| Formula | Symmetry | Functional | Remark | Atomic volume [Å3/atom] | expt. |
|---|---|---|---|---|---|
| Ge3As4 | P-43m, No. 215 | RPBE | - | 24.9 | - |
| YIn2N3 | Immm | rev-vdW-DF2 | - | 13.6 | - |
| sodium (Na) | Fm-3m, No. 225 | r²SCAN+SOC | - | 37.7 | Na (Im-3m): volume = 37.71 Å³/atom (5 K, diffraction) |
| In8Ga4PNSb10 | P3m1, No. 156 | GGA-PBEsol | - | 30.1 | - |
| ScInAlN3 | Cc | PET-OMAD-S (machine-learned potential) | - | 13.2 | - |
| CuPt-ordered GaP0.5As0.5 | R3m, No. 160 | GGA-PBE | - | 22.3 | - |
| ZnSiPAs | Cc, No. 9 | PET-OMat-S (machine-learned potential) | - | 20.7 | - |
| Hf2GeN4 | Imma, No. 74 | PET-OMat-S+D3(BJ) (machine-learned potential) | - | 12.2 | - |
| ZrTi2N3 | I4/mmm, No. 139 | PET-OMAD-S (machine-learned potential) | - | 10.3 | - |
| PdTaNbS6 | Cm, No. 8 | r²SCAN+D3(BJ) | - | 19.3 | - |
| CaNi2Si2 | I4/mmm, No. 139 | GGA-PBE | - | 15.5 | - |
| Heusler LuCu2In | - | GGA-PBE | - | 17.7 | volume = 17.24 Å³/atom (diffraction) |
| K2PtSi2 | P-3m1, No. 164 | PET-OMat-S (machine-learned potential) | - | 38.0 | - |
| yttrium nickel borocarbide (YNi2B2C) | I4/mmm, No. 139 | GGA-PBE | - | 10.9 | - |
| scheelite-type PbWO4 | I41/a | GGA-PBE | - | 15.9 | volume = 15.28 Å³/atom (diffraction) |
| LaPtIn | P-62m, No. 189 | PET-MAD-S 1.6 (machine-learned potential) | - | 23.9 | - |
| Ta2NbN3 | P-62m, No. 189 | PET-OMAD-S (machine-learned potential) | - | 10.6 | - |
| TaWGeSi3 | Amm2, No. 38 | SevenNet-l3i5 (machine-learned potential) | - | 14.6 | - |
| cubic indium(III) nitride | - | PET-OMat-S+D3(BJ) (machine-learned potential) | - | 15.8 | InN (P63mc): volume = 15.39 Å³/atom (diffraction) |
| MgCdZn2O4 | Pm, No. 6 | GGA-PBEsol | - | 12.9 | - |
| AlGa3N4 | P1 | GGA-PBEsol | doubtful: it relaxed to a cell whose proportions differ from the given one's by over 8% | 11.1 | - |
| zinc-blende InSb | F-43m | GGA-PBE | - | 36.6 | volume = 34.12 Å³/atom (diffraction) |
| wurtzite zinc(II) selenide | - | GGA-PBEsol | - | 22.4 | volume = 22.39 Å³/atom (diffraction) |
| ordered CoSi0.25Ge0.75 | Cm, No. 8 | SevenNet-l3i5 (machine-learned potential) | - | 13.1 | - |